Computed values

* Al8Te4Se3S, free-standing 2D crystal: GLLB-SC hole effective mass (harmonic mean over directions) 0.246 m_e
* gallium scandium nitride Ga2ScN3 (space group P63mc, no. 186), neutral vacancy on the Ga sublattice (site 1 of 2), pure-element reservoirs, 48-atom supercell: PBE formation energy E_f 6.9 eV
* Li3Ag intermetallic (space group Fm-3m, no. 225), (110) surface plane, 6.8 Å thick layer: PET-OMat-S (machine-learned potential) E_surf 0.6 J m-2
* thortveitite-type Mn2V2O7: PBE (remark: not the ground state) highest spin moment of any atom 3.826 μ_B; vs experimental value: Mn2V2O7 (alpha, triclinic, P-1): ordered moment = 5.19 μB (single crystal, for Mn, 4 K, single-crystal neutron diffraction refinement)
* MgCdSTe (space group P3m1, no. 156), (11-20) surface plane, 6.5 Å thick layer: PBEsol+D3(BJ) conduction band minimum below the vacuum level 3.8 eV
* tetragonal CsAuBr3 perovskite: r2SCAN unit cell dimension a 7.798 Å, lattice parameter c 11.50 Å; vs experimental value: a = 7.787 Å (tetragonal distorted perovskite, single crystal, 298 K, single-crystal X-ray diffraction)
* cubic GaAs, (110) surface plane, 6.1 Å thick layer: PET-OMAD-S (machine-learned potential) E_surf 0.7 J m-2; vs experimental value: surface energy = 0.86 J/m² (zinc-blende, (110) face)
* WMoS2Te2 (space group Cm, no. 8), free-standing 2D crystal, 1 layer thick: PBE+D3(BJ) (remark: doubtful) conduction band minimum below the vacuum level 3.2 eV
* NbW2S5Se (space group Cm, no. 8): PBE+D3(BJ) mean interlayer distance 5.995 Å
* In2PBr (space group Pmn21, no. 31), (100) surface plane, 4.1 Å thick layer: PET-OMAD-S (machine-learned potential) E_surf 0.1 J m-2
* Y4TaSbNb2O16 (space group C2): PBE electron band mass 2.60 m_e
* lanthanum tantalum oxide LaTaO4 (space group I-4m2, no. 119): SevenNet-l3i5 (machine-learned potential) average volume per atom 16 Å³/atom; vs experimental value: LaTaO4 (Cmc21): volume = 13.63 Å³/atom (diffraction)
* magnesium carbide MgC2 (space group I4/mmm, no. 139), (001) surface plane, 16.9 Å thick layer: PBE ionisation energy 6.9 eV
* TiTaGe2Si2 (space group C2), Nb substituting for Ta, 1 in 6: MACE-MPA-0 (machine-learned potential) substitution energy -0.4 eV
* GeSi2C2Sn (space group P3m1, no. 156), (11-20) surface plane, 3.5 Å thick layer: PBE ionisation energy 4.6 eV
* TiGaCl6 (space group R3), sheet, 1 layer: rVV10 ionisation energy 5.7 eV
* corundum-type In2O3, Sn substituting for In, 1 out of 12: PBE unit cell dimension a 5.598 Å, lattice parameter c 14.80 Å, average bond length at the dopant site (6 nearest neighbors) 2.148 Å, ΔV/V (per-atom volumes) 0.865 %
* Al2InGa3AsN5 (space group P3): PET-MAD-S 1.6 (machine-learned potential) heat of formation -0.7 eV/atom
* tantalum titanium carbide TaTiC2 (space group P4/mmm, no. 123), (110) surface plane, 8.8 Å thick layer: PBEsol workfunction 3.9 eV
* alpha-cristobalite SiO2, (001) surface plane, 7.1 Å thick layer: vdW-DF-cx conduction band minimum below the vacuum level 4.7 eV; vs experimental value: SiO2 (phase not stated): electron affinity = 0.9 eV
* In3PAs2 (space group Imm2), (100) surface, 8.5 Å film: PBEsol ionisation energy 5.0 eV
* stannite Cu2HgSnSe4, Mn substituting for Cu, 25% Mn substitution: r2SCAN+rVV10 (remark: doubtful: the moment doesn't fit the electron count, so bands are partly filled on this k-mesh) total magnetization of the cell 4.43 μ_B, highest spin moment of any atom 4.223 μ_B
* lanthanum mercury lead silicide La2HgPbSi2 (space group Imm2, no. 44): PBEsol unit cell dimension a 4.377 Å, b lattice parameter 4.567 Å, lattice parameter c 15.14 Å, density 8.139 g/cm^3, mean nearest-neighbour distance 2.791 Å, smallest interatomic separation 2.474 Å
* B1 MgO, neutral vacancy on the O sublattice, 32-atom supercell: r2SCAN average nearest-neighbor outward relaxation at the defect site 0.012 Å, largest displacement magnitude among host-lattice atoms 0.012 Å